Br5Cs2LiSr (Cmc21)
functional: r2SCAN+rVV10
splitting of the top two valence bands: 0.00 eV

rhombohedral Cl3Cr (R-3)
functional: r2SCAN+U+rVV10
volume: 22.2 Å³/atom
lab value: Cl3Cr (P3212): volume = 22.60 Å³/atom (diffraction)

Mo3Ta2 (R-3m)
functional: r2SCAN
real relative permittivity (n² − k²) at 633 nm: 0.93
optical dielectric constant (imaginary part, 633 nm): 26

CSbSc3 (Cmmm)
functional: r2SCAN
elastic modulus c44: 51.2 GPa
elastic modulus c55: 61.9 GPa
elastic modulus c66: 42.0 GPa